Within PBEsol, a (11-20) slab of Mg$_3$S$_4$Zn (space group #187) (t$_{film}$ = 10.6 Å) is found to have a theoretical E$_g$ (direct) of 2.092 eV.
A (11-20) slab of Al$_2$As$_4$Ga$_3$P (space group #160) (t$_{film}$ = 4.0 Å) was studied in PBE, where its ionization potential (IP) equals 5.45 eV.
A (001) slab of SrTe$_2$ (space group #205) (t$_{film}$ = 4.0 Å) was studied in PET-MAD-S 1.6 (machine-learned potential), where its E$_{surf}$ equals 0.30 J m⁻².
A (11-20) slab of Al$_3$AsP$_2$ (space group #156) (t$_{film}$ = 5.9 Å) was studied in PBEsol, where its average nearest-neighbour interatomic distance equals 2.360 angstrom, its film thickness (nucleus to nucleus) equals 4.517 angstrom and its shortest interatomic distance d$_{min}$ equals 2.322 angstrom.
Tantalum-site niobium in CrTaV$_4$ (space group #216) (substituted fraction x = 1/4) was studied in PET-OMat-S (machine-learned potential), where its substitution energy E$_{sub}$ equals 0.21 eV.
Within PBEsol, the neutral scandium vacancy (site 2 of 2) in InN$_4$Sc$_3$ (space group #139) (32 atoms per supercell) (remark: doubtful: the moment doesn't fit the electron count, so bands are partly filled on this k-mesh) is found to have a M$_{tot}$ per cell of 1.148 Bohr magnetons and a largest single-site spin moment (m$_{max}$) of 0.150 Bohr magnetons.
Within r2SCAN, arsenic-site germanium in AsSiV$_6$ (space group #200) (substituted fraction x = 1/4) (remark: doubtful) is found to have a near-Fermi-level density of states (DOS, window half-width ≈ 0.4 eV) of 0.896 states/eV per atom.
Within PW91, zinc-site indium in Al$_2$O$_4$Zn (space group #141) (substituted fraction x = 1/4) (remark: doubtful) is found to have a M$_{tot}$ per cell of 0.204 Bohr magnetons and a largest single-site spin moment (m$_{max}$) of 0.069 Bohr magnetons.
CoFe$_7$N$_2$ (space group #123) was studied in HSE06, where its total magnetic moment per atom equals 2.15 Bohr magnetons per atom.
Within PBE, the neutral ruthenium vacancy in L12 NbRu$_3$ (32 atoms per supercell) is found to have an average outward relaxation of the first-neighbor shell around the defect of -0.015 angstrom and a maximum host-atom displacement of 0.040 angstrom.
In experiments on bulk GaSe (P63/mmc), the smallest direct gap is 1.97 eV (powder, diffuse reflectance). A sheet of beta-GaSe (space group P63/mmc) (4 layers) was studied in HSE06@PBE, where its theoretical E$_g$ (direct) equals 1.882 eV.
Within PBE, Nb$_3$O$_4$S$_4$Ta$_3$ (space group #6) is found to have a V/N of 16.9 Å³/atom.
Within PET-OMat-S (machine-learned potential), a (101) slab of L10 FeNi (space group #123) (t$_{film}$ = 10.3 Å) is found to have an E$_{surf}$ of 2.15 J m⁻².
A (010) slab of Cd$_5$HgS$_6$ (space group #8) (t$_{film}$ = 18.9 Å) was studied in r2SCAN, where its E$_{surf}$ equals 0.45 J m⁻².
A (10-10) slab of hexagonal diamond Sn (11.9 Å thick hydrogen-passivated film) was studied in PBE, where its work function Φ equals 4.49 eV.
Within HSE06@PBE, the (001) surface of tetragonal BaO2 (space group I4/mmm) (10.3 Å film) is found to have a CBM depth below vacuum of 1.62 eV.
Within PBEsol, Mn3Pt (space group P63/mmc) is found to have an enthalpy of formation of -0.24 eV/atom.
Phosphorus-site arsenic (site 4 of 4) in Ga$_3$P$_2$Sb (space group #156) (substituted fraction x = 1/12) was studied in PET-MAD-S 1.6 (machine-learned potential), where its substitution energy E$_{sub}$ equals 0.09 eV.
Within PBE, a (11-20) slab of wurtzite CSn (5.3 Å thick hydrogen-passivated film) is found to have a theoretical E$_g$ (direct) of 3.149 eV.
Within r2SCAN, selenium-site chlorine (site 3 of 6) in HgSe$_6$Zn$_5$ (space group #6) (doped with 16.7% chlorine) is found to have a unit-cell edge length a of 6.960 angstrom, a lattice parameter b of 3.983 angstrom, a c of 11.21 angstrom, an average bond length at the dopant site (4 nearest neighbors) of 2.865 angstrom and a relative change in mean atomic volume of 7.833 %.
Within LDA+U, a sheet of NiClBr (space group R3m) (2 layers) is found to have a largest single-site spin moment (m$_{max}$) of 1.659 Bohr magnetons.
A (100) slab of KLi$_2$PS$_4$ (space group #121) (t$_{film}$ = 16.3 Å) was studied in PBEsol (remark: doubtful: it includes the strain energy of another functional's geometry), where its E$_{surf}$ equals 0.35 J m⁻².
A (11-20) slab of MgS$_2$ (space group #166) (t$_{film}$ = 3.9 Å) was studied in PBEsol, where its ionization potential (IP) equals 5.63 eV.
Within revPBE, neutral antisite Te on the S sublattice (TeS) in Zn4Te2SeS (space group P-42m, #111) (32-site supercell, all Δμ = 0 relative to the elemental phases) (remark: doubtful: it includes the strain energy of another functional's geometry) is found to have a formation enthalpy of 0.86 eV.
Within PBE, a (11-20) slab of BCV (space group #187) (t$_{film}$ = 4.1 Å) (remark: doubtful: it includes the strain energy of another functional's geometry) is found to have an E$_{surf}$ of 1.56 J m⁻².
Tantalum-site niobium (site 1 of 2) in MoSi$_8$Ta$_2$W (space group #35) (doped with 25% niobium) was studied in optB88-vdW, where its near-Fermi-level density of states (DOS, window half-width ≈ 0.4 eV) equals 0.254 states/eV per atom.
As measured, MgZnO2 (alloy, P63mc) has a band gap of 4.5 eV (film). MgZnO2 (space group R-3m) was studied in HSE06@PBE, where its theoretical bandgap energy equals 4.47 eV.
A (110) slab of Ge$_2$Si$_2$TiZr (space group #22) (t$_{film}$ = 4.4 Å) was studied in r2SCAN, where its work function Φ equals 4.33 eV.
A neutral zinc-on-magnesium antisite (site 2 of 3) in Mg$_5$O$_6$Zn (space group #65) (24 atoms per supercell) was studied in HSEsol, where its theoretical widest DOS gap near the Fermi level E$_F$ equals 4.379 eV and its theoretical HOMO-LUMO gap equals 4.379 eV.
Within r²SCAN+rVV10, a (11-20) slab of SSe$_2$TeZn$_4$ (space group #156) (t$_{film}$ = 8.2 Å) (remark: doubtful: it includes the strain energy of another functional's geometry) is found to have an E$_{surf}$ of 0.40 J m⁻².
Within r2SCAN, AgAlNi (space group #107) is found to have a near-Fermi-level density of states (DOS, window half-width ≈ 0.2 eV) of 0.383 states/eV per atom and a mean magnitude of the group velocity on the Fermi surface of 7.389 10⁵ m/s.
Within PBEsol, a (001)-oriented film of NTh (approx. thickness 13 Å, La instead of the outermost Th) is found to have a work function Φ of 1.82 eV.